Computed values

compound  symmetry  case  functional  volume per atom [Å³/atom]  measured
CdMg3S3Se  No. 160  -  SevenNet-0 (machine-learned potential)  25  -
Ca2Au2CoNiP4  C222  -  HSE06  17  -
Ti6O  P-31m  +2% uniaxial strain along [11-20]  LDA  15  unstrained Ti6O (P-31m): volume = 15.43 Å³/atom (diffraction)
HfNb2CN2  Immm  -  GAM  11  -